Compound & Space group & Case & Theory & Remark & Result & expt. \\
\hline
orthorhombic Ag3 Cu2 Pd1 Sn2 & Amm2, no. 38 & - & hybrid DFT (HSE06) & doubtful: differences from other cells or methods may come from unequal k-meshes, smearings or other settings & D(E) averaged from about 0.2 eV below to about 0.2 eV above EF 0.280 states/eV per atom & - \\
tetragonal C3 Ge2 Pb5 & I-4m2, no. 119 & - & DFT (r2SCAN) & doubtful & D(E) averaged from about 0.2 eV below to about 0.2 eV above EF 0.140 states/eV per atom & - \\
monoclinic Se4 Sn2 Ta1 Te2 & C2/m, no. 12 & +1% biaxial strain in the (001) plane & DFT (LDA) & - & D(E) averaged from about 0.2 eV below to about 0.2 eV above EF 0.437 states/eV per atom; strain energy 1.031 meV atom⁻¹; half-trace of the in-plane stress tensor (compression negative) 0.598 GPa & - \\
tetragonal Hf1 Ta1 Zn2 & P4/mmm, no. 123 & - & OFR2 & - & D(E) averaged from about 0.2 eV below to about 0.2 eV above EF 0.595 states/eV per atom; average band velocity magnitude at EF 4.419 10⁵ m/s & - \\
BaCuInSi2 & I-4m2 & on the lattice of BaCuAlSi2 & hybrid DFT (HSE06) & - & D(E) averaged from about 0.2 eV below to about 0.2 eV above EF 0.139 states/eV per atom & - \\
tetragonal Pt1 Ru1 W1 & P4/nmm, no. 129 & - & hybrid DFT (HSE06) & - & D(E) averaged from about 0.2 eV below to about 0.2 eV above EF 0.456 states/eV per atom & - \\
fcc Ir & Fm-3m & -0.75% uniaxial strain along [111] & DFT (PBEsol) & - & D(E) averaged from about 0.2 eV below to about 0.2 eV above EF 0.907 states/eV per atom; average band velocity magnitude at EF 7.935 10⁵ m/s; direction-averaged Drude plasma frequency 10.73 eV; in-plane Drude plasma frequency 10.75 eV; ħω_p,c 10.71 eV; (ρλ)_avg over directions 3.698 10⁻¹⁶ Ω m² & Ir (Fm-3m): product of resistivity and mean free path = 3.8 10⁻¹⁶ Ω m² (film, 295 K, by Fuchs' model, Fuchs-Sondheimer fit of resistivity against thickness) \\
tetragonal In1 Ta3 & P4/mmm, no. 123 & +2.4% biaxial strain in the (100) plane, other dimensions held & MS2 & - & D(E) averaged from about 0.2 eV below to about 0.2 eV above EF 0.557 states/eV per atom; average band velocity magnitude at EF 3.641 10⁵ m/s; strain energy 23.01 meV atom⁻¹; half-trace of the in-plane stress tensor (compression negative) 7.955 GPa & - \\
tetragonal Mn4 Ni1 Pt3 & P4/mmm, no. 123 & - & HISS & - & D(E) averaged from about 0.2 eV below to about 0.2 eV above EF 0.183 states/eV per atom; spin polarization near EF 3.43 %; largest atomic spin magnetic moment 4.425 μB & - \\
tetragonal Al1 Pt2 & I4/mmm, no. 139 & - & DFT (PBEsol) & - & D(E) averaged from about 0.2 eV below to about 0.2 eV above EF 0.360 states/eV per atom; average band velocity magnitude at EF 8.546 10⁵ m/s; direction-averaged Drude plasma frequency 7.465 eV; in-plane Drude plasma frequency 7.400 eV; ħω_p,c 7.594 eV; (ρλ)_avg over directions 8.755 10⁻¹⁶ Ω m² & - \\
monoclinic Hf2 Te6 Ti1 & C2/m, no. 12 & - & rVV10 & - & D(E) averaged from about 0.2 eV below to about 0.2 eV above EF 0.364 states/eV per atom; VRH shear modulus G 18.80 GPa; VRH Young's modulus 46.73 GPa; ν (Hill average) 0.243 & - \\
MnGaGe & P4/nmm & -3.6% biaxial strain in the (100) plane & DFT (LDA) & - & D(E) averaged from about 0.2 eV below to about 0.2 eV above EF 0.766 states/eV per atom; spin polarization near EF -55.16 %; largest atomic spin magnetic moment 1.686 μB & unstrained MnGaGe (Cu2Sb type, P4/nmm): ordered moment = 1.66 μB (for Mn, M(I) site) \\